{"formula": "rutile stannic oxide", "sg": "P42/mnm, No. 136", "xc": "GW (G0W0 from PBE)", "calculated band gap [eV]": 2.4, "expt.": "band gap 3.6 eV (bulk)"}
{"formula": "ordered In0.25Ga0.75P", "sg": "Cm, No. 8", "case": "under biaxial strain of +2.4% in the (100) plane", "xc": "HSE06@PBE", "calculated band gap [eV]": 1.6}
{"formula": "Rb2TeO3 (rubidium tellurite)", "sg": "C2/m, No. 12", "xc": "HSE06@PBE", "calculated band gap [eV]": 4.8}
{"formula": "Al2PI", "sg": "P-6m2, No. 187", "xc": "HSE", "calculated band gap [eV]": 0.0}
{"formula": "L10 TiGa", "case": "under biaxial strain of -1.2% in the (001) plane", "xc": "GGA-PBEsol", "calculated band gap [eV]": 0.0}
{"formula": "InGaN2", "sg": "Cm", "xc": "PBE0@PBE", "calculated band gap [eV]": 1.9, "expt.": "In0.5Ga0.5N (alloy, wurtzite, P63mc): band gap 1.75 eV (film, 295 K, optical absorption)"}
{"formula": "SrMgFeH6", "sg": "F-43m, No. 216", "xc": "mBJ", "calculated band gap [eV]": 2.9}
{"formula": "CaCd2ZnO4", "sg": "Pm, No. 6", "case": "strained +1.2% in shear between [010] and [001]", "xc": "GGA-PBE", "calculated band gap [eV]": 0.7}
{"formula": "ordered Ga0.5Al0.5N", "sg": "Cm, No. 8", "xc": "PBE0@PBE", "calculated band gap [eV]": 5.0}
{"formula": "anatase titania", "sg": "I41/amd, No. 141", "xc": "GW (G0W0 from PBE)", "calculated band gap [eV]": 3.6, "expt.": "band gap 3.28 eV (anatase, commercial powder, 9 m2/g)"}
{"formula": "2H-tungsten disulphide", "case": "at 0.5 GPa", "xc": "HSE06@PBE", "calculated band gap [eV]": 1.4, "expt.": "WS2 (2H, P63/mmc) at ambient pressure: band gap 1.35 eV (single crystal, 300 K, indirect, optical absorption)"}
{"formula": "zinc-blende GaAs", "sg": "F-43m", "case": "-2.4% biaxial strain in the (001) plane, other dimensions held", "xc": "HSE06@PBE", "calculated band gap [eV]": 1.2, "expt.": "unstrained GaAs (F-43m): band gap 1.4 eV (300 K)"}